Benchmark for Na2S5 (Pnma)

Highest zone-center phonon (calculated without LO-TO splitting)
- experiment: 488 cm⁻¹ (powder, Raman)
- calculated, DFT (r2SCAN): 494 cm⁻¹

Formation energy
- experiment: -410 kJ/mol, or -0.61 eV/atom (formation enthalpy, 298.15 K)
- calculated, r²SCAN+rVV10: -0.616 eV/atom
- calculated, DFT (r2SCAN): -0.61 eV/atom
- calculated, hybrid DFT (HSE06): -0.51 eV/atom

Volume
- experiment: 23.19 Å³/atom (diffraction)
- calculated, hybrid DFT (HSE06): 25.29 Å³/atom
- calculated, r²SCAN+rVV10: 22.44 Å³/atom
- calculated, DFT (r2SCAN): 23.21 Å³/atom